DFT results

inverse perovskite Sr3SnO, biaxially strained by +2.4% in the (001) plane | LDA | cell volume per atom: 26.5 Å3/atom
B8 magnesium telluride, biaxially strained by -3% in the (11-20) plane | LDA | cell volume per atom: 24.8 Å3/atom [expt.: unstrained MgTe (P63mc): volume 33.00 Å³/atom (diffraction)]